First-principles data

r2SCAN predicts that the (001) surface of Ta2WSi6 (C222) (13.0 Å film) has a work function of 4.0 eV.

LDA gives the (001) surface plane of rocksalt AgCl (10.9-Å-thick slab) (remark: doubtful: it includes the strain energy of another functional's geometry) a surface energy of 0.3 J/m2.

PBEsol predicts that K2NbO6Sb (Fm-3m, cubic) has a computed widest gap near the Fermi level of 2.001 eV and a computed gap between filled and empty levels of 2.001 eV.

r2SCAN predicts that ordered SnS1.25Te0.75 (R3m, rhombohedral) has a volume of 28 Å³/atom.

PBEsol predicts that B substituting for Si (site 1 of 3) in GeSi9 (I-4) (1 in 27) has a substitution energy of 0.7 eV.

r2SCAN+rVV10 predicts that the point defect Al(Pb) (next to 3 S and 3 Te) in Pb3SSeTe (P3m1, trigonal) (1/12 substitution) (remark: doubtful: the moment doesn't fit the electron count, so bands are partly filled on this k-mesh) has a computed widest gap near the Fermi level of 0.640 eV and a computed gap between filled and empty levels of 0.000 eV.

SevenNet-0+D3(BJ) (machine-learned potential) gives Cs2InAlBr4Cl2 (I4/mmm) (remark: doubtful: the cell and its end members may not have kept one structure) an energy of mixing from Cs2InAlBr6 and Cs2InAlCl6 in the Fm-3m structure of 1.880 meV/atom.

r2SCAN gives the (010) surface plane of ordered Al0.75In0.25P0.5Sb0.5 (Cm, monoclinic) (6.3-Å-thick slab) (remark: doubtful: it includes the strain energy of another functional's geometry) a surface energy of 0.7 J/m2.

PBEsol predicts that CNTiZr (P4/mmm, tetragonal) has a density of states within about 0.2 eV of the Fermi level of 0.322 states/eV per atom, a mean Fermi velocity of 6.199 10⁵ m/s, a shear modulus (Hill average) of 185.8 GPa, a Young's modulus (Hill average) of 449.1 GPa, an elastic constant C11 of 473.6 GPa and an elastic constant C12 of 155.8 GPa. Measurements on CNTiZr (alloy, Fm-3m) find a Young's modulus of 430 GPa (sound velocity).

SevenNet-0 (machine-learned potential) gives the (010) surface plane of C4Mg3Ni (Immm, orthorhombic) (8.6-Å-thick slab) a surface energy of 0.9 J/m2.

r2SCAN gives ordered Cs0.5Li0.5Br (P4/nmm, tetragonal) a bulk modulus of 16 GPa.

PBEsol predicts that Fe (Fm-3m) has a lattice constant a of 3.405 Å, a density of 9.392 g/cm³, a mean distance to the nearest neighbour of 2.408 Å and a shortest distance between two atoms of 2.408 Å. In experiments on Fe (Fm-3m), a = 3.591 Å (diffraction). In experiments on Fe (Im-3m), the density is 7.86 g/cm³ (pure).

PET-MAD-S 1.6 (machine-learned potential) predicts that the (110) surface plane of L10 GaTi (9.8-Å-thick slab) has a surface energy of 1.8 J/m2.

PBE predicts that AsGa6NP4 (P1, triclinic) has a density of 4.482 g/cm³, a mean distance to the nearest neighbour of 2.220 Å, a lattice constant a of 6.582 Å, a lattice constant b of 6.582 Å, a lattice constant c of 6.594 Å and a mean distance from N to its 4 nearest neighbours of 2.057 Å.

r2SCAN gives the (010) surface plane of Cd3SSe2 (Cmc21, orthorhombic) (11.0-Å-thick slab) an electron affinity of 4.4 eV.

LDA predicts that the (110) surface of Ni2MnFe (P4/mmm) (7.4 Å film) has a density of states within about 0.2 eV of the Fermi level of 0.967 states/eV per atom, a spin polarisation near the Fermi level of -46.07 % and a largest spin moment on one atom of 4.090 μB.